Calculated properties

Si<sub>3</sub>Ge<sub>2</sub>Sn (No. 44) / PBEsol (remark: doubtful: the gap is so narrow that the bands may be inverted) / harmonic average of the effective mass of holes over crystal directions: 0.125 m_0
rock-salt cadmium monosulfide (No. 225), +0.5% equibiaxial strain in (110) / HISS / mean atomic volume: 20.2 Å3/atom; vs measured: unstrained CdS (F-43m): volume 24.81 Å³/atom (diffraction)